{"formula": "Mg4In2N", "sg": "I41/amd", "xc": "r2SCAN+rVV10", "theoretical density [g/cm³]": 4.49, "E_compound − E_competing phases [meV atom⁻¹]": 11, "E_coh [eV/atom]": 2.90, "total DOS at the Fermi energy [per eV per atom]": 0.13}
{"formula": "TaW2C2", "sg": "R-3m", "xc": "DFT (r2SCAN)", "net magnetization [μ_B/atom]": 0.00}
{"formula": "AlB2-type CrB2", "sg": "P6/mmm", "xc": "DFT (r2SCAN)", "maximum atomic magnetic moment μ_max [μ_B]": 1.91, "saturation magnetic polarisation J_s [T]": 0.00, "absolute value of the spin polarization at E_F [%]": 0.00, "magnetic energy difference ΔE = E_other − E_FM (lowest-energy other order) [meV per magnetic atom]": -28, "measured": "ordered moment = 0.5 μB (for Cr, in a cycloidal order, by neutron scattering, on a very thin sample)"}
{"formula": "spinel CdAl2Se4", "xc": "hybrid DFT (HSE06)", "calculated band gap [eV]": 2.41, "measured": "CdAl2Se4 (I-4): band gap = 3.08 eV (13 K, optical energy gap)"}